Calculated properties

| Crystal | Symmetry | expt. | Functional | Result |
|---|---|---|---|---|
| AgBiZrS₄ | Imma | - | r2SCAN | elastic constant (C44) 29.9 GPa; elastic constant (C55) 30.6 GPa; elastic constant (C66) 14.7 GPa |
| PrCo₁₂B₆ | R-3m | - | r2SCAN | shear modulus 122 GPa; Young's modulus 307 GPa; Poisson ratio 0.26; density 8.03 g/cm³; hydrostatic bulk modulus 212 GPa; universal anisotropy index 0.14 |
| HgV₂O₆ | Pbca | - | r2SCAN shifted to the HSE06 gap | refractive index at 589 nm (along a) 2.57; refractive index at 589 nm (along b) 2.72; refractive index at 589 nm (along c) 2.41 |
| RbYTe2 | P63/mmc | - | r2SCAN shifted to the HSE06 gap with spin–orbit coupling | refractive index at 589 nm (across c) 2.81; refractive index at 589 nm (along c) 2.57 |
| C₁₂H₁₀ClNO₂Ru | P-1 | - | r2SCAN+rVV10 | elastic constant (C45) 1.0 GPa; elastic constant (C46) -0.2 GPa; elastic constant (C56) -0.1 GPa |
| CaGd₂Po₄ | P2/m | - | r2SCAN+rVV10 shifted to the HSE06 gap | refractive index at long wavelengths 3.00; electronic permittivity 8.98; refractive index at 589 nm 4.11; birefringence at long wavelengths 0.201; birefringence at 589 nm 0.991; onset of direct absorption at 1 per μm 1.76 eV |
| ZnP₂ | Pna2₁ | ZnP2 (P43212): bulk modulus = 63.6 GPa (by ultrasound, on a single crystal) | r2SCAN | gap slope with pressure -15.7 meV/GPa; computed gap slope with log volume 1.21 eV; computed least direct gap slope with log volume -0.02 eV; hydrostatic bulk modulus 77.2 GPa |
| Sr2LaYS4 | P2/m | - | r2SCAN+rVV10 | shear modulus 44.4 GPa; Young's modulus 111 GPa; Poisson ratio 0.25; density 4.45 g/cm³; hydrostatic bulk modulus 72.6 GPa; universal anisotropy index 1.2 |
| CeUSbN2 | I4mm | - | r2SCAN | electrons per atom (filled shells, U 5f) 2.7; band centre from the Fermi level (filled shells, U 5f) -1.63 eV; electrons per atom (filled shells, Sb 5s) 1.6; band centre from the Fermi level (filled shells, Sb 5s) -8.94 eV; electrons per atom (filled shells, Sb 5p) 3.5; band centre from the Fermi level (filled shells, Sb 5p) -1.92 eV |
| SrRhSb | Pnma | - | r2SCAN | colour CIELAB (L*) 63; colour CIELAB (a*) 6; colour CIELAB (b*) 1; colour CIELAB (C*) 6 |
| Ru₄Zn₃ | I4/mmm | - | r2SCAN | reflectance (450 nm) 66 %; reflectance (550 nm) 63 %; reflectance (633 nm) 61 %; reflectance (650 nm) 61 % |
| SrPd₂Au | R-3m | - | r2SCAN | states at the Fermi level per eV per atom of its element (Sr 4d) 0.14; states at the Fermi level per eV per atom of its element (Pd 4d) 0.27; states at the Fermi level per eV per atom of its element (Au 5d) 0.056 |